Calculated properties

C$_{20}$H$_{10}$N$_{4}$O$_{2}$ (P$\bar{1}$), 2 GPa; r2SCAN+rVV10; calculated E$_{g}$ 1.23 eV
C$_{6}$H$_{4}$N$_{2}$Se (P2$_{1}$/c), 3 GPa; r2SCAN+D3(BJ) (remark: doubtful: two programs disagree under rVV10); conduction-band effective mass 2.46 mₑ
Pt$_{4}$Ni$_{3}$ (R3), AFM stacking of FM (0001) layers; TM; DOS within ~0.4 eV of E$_{F}$ 1.550 states/eV per atom; largest on-site spin moment 0.661 μB
HfV3O6 (R-3), -2.4% biaxial strain in the (0001) plane, other dimensions held; HSE; calculated E$_{g}$ (direct) 2.420 eV; half-trace of the in-plane stress tensor (compression negative) -9.545 GPa
LiLuCl$_{4}$ (I4$_{1}$/a), under biaxial strain of +2.4% in the (100) plane; MACE-MPA-0 (machine-learned potential); average volume per atom 23.2 A^3/atom
CuRu$_{4}$Ni$_{3}$ (P2/m); GGA-PBEsol; formation energy per atom 0.19 eV/atom
HgN$_{3}$ (P2$_{1}$/c); PET-OMat-S+D3(BJ) (machine-learned potential); formation energy per atom 0.42 eV/atom; vs observed: formation enthalpy 592 kJ/mol for Hg2N6 (thermochemical measurement)
ScCu2Zn (Fm-3m); r²SCAN; DOS within ~0.4 eV of E$_{F}$ 0.522 states/eV per atom
La2MnPt3As4 (P-4m2), no spin; LAK (remark: doubtful: it includes the strain energy of another functional's geometry); E − E$_{FM}$ (FM-initialized reference) 1975 meV per Mn atom
FeCoRuGe (P3m1), P3m1 order with 67% unlike pairs; PET-OMat-S (machine-learned potential); E$_{rel}$ (reference: P3m1 ordering, 33% unlike pairs) 3.391 meV per atom
AgC6F5 (Cmcm), +2.25% shear strain between [001] and [100]; G0W0+BSE (remark: doubtful: the k-points may have missed a band edge, or a crossing of bands); binding energy of the lowest Q = 0 exciton 1.361 eV
In$_{3}$Al$_{3}$As$_{5}$Sb (P3m1); PET-MAD-S 1.6 (machine-learned potential); average volume per atom 26.5 A^3/atom
In4SnSe8 (R3m), -1.5% uniaxial strain along [1-100]; r²SCAN; lattice parameter along the a axis 7.891 Å; c-axis lattice parameter 19.51 Å; mass per unit volume 5.660 g/cm3; average nearest-neighbor distance 2.646 Å; minimum first-shell coordination distance d$_{min}$ of Sn 2.649 Å; maximum first-shell Sn–neighbour separation r$_{max}$ 2.843 Å
CaPb$_{2}$Te$_{3}$ (Immm); HSE; conduction-band effective mass 0.17 mₑ
SrLaAgS$_{2}$Se (Cmcm); GGA-PBEsol; formation energy per atom -1.63 eV/atom
BaLaMn$_{2}$S$_{5}$ (P4/mmm), biaxially strained by +1.5% in the (001) plane, cell otherwise fixed; OFR2; magnetization M 0.99 μB per atom
PtCoO$_{2}$ delafossite; HSE; DOS within ~0.2 eV of E$_{F}$ 0.063 states/eV per atom
MgSc2SiN4 (I-42m); r²SCAN; hole effective mass (harmonic mean over directions) 2.820 mₑ; Hill-averaged shear modulus G$_{H}$ 58.76 GPa; modulus of elasticity (Hill average) 157.0 GPa; elastic modulus C$_{11}$ 216.9 GPa; elastic modulus C$_{12}$ 123.9 GPa
Ge$_{2}$OF$_{2}$ (P4$_{2}$/nmc); r²SCAN (remark: doubtful: it relaxed to a cell whose proportions differ from the given one's by over 8%); average volume per atom 16.8 A^3/atom
CdHg4Se3STe (C2221), +2% biaxial strain in the (010) plane; HSE; E(ε) − E(0) 3.266 meV per atom; half-trace of the in-plane stress tensor (compression negative) 0.898 GPa
CuNbO$_{3}$ (P2$_{1}$/c), under biaxial strain of -1% in the (001) plane; MACE-MPA-0+D3(BJ) (machine-learned potential); average volume per atom 11.3 A^3/atom; vs observed: unstrained CuNbO3 (C2/m): volume 13.54 Å³/atom (diffraction)
TaMoIrRh (Pmmm), at the lattice parameters of WMoIrRh; HSE; elastic-constant Debye temperature T$_{D}$ 415.5 K
HfTiW2C3 (Cm); RPA@r2SCAN; formation energy per atom -0.54 eV/atom
MgZn5S6 (C222), -2% uniaxial strain along [001]; M05; calculated E$_{g}$ 4.43 eV